Calculated properties

AgGaO2 (#156)
functional: MACE-MPA-0 (machine-learned potential)
volume: 13.9 Å³/atom
observed: AgGaO2 (Pna21): volume 13.59 Å³/atom (293 K, diffraction)

LiInPCl (#160)
functional: PBE+D3(BJ)
volume: 22.2 Å³/atom

Ga2Al3NP4 (Cm), -1% biaxial strain in the (100) plane
functional: GFN1-xTB (tight binding)
volume: 19.5 Å³/atom

bcc In
functional: CHGNet 0.3.0 (machine-learned potential)
volume: 28.1 Å³/atom
observed: In (I4/mmm): volume 25.49 Å³/atom (diffraction)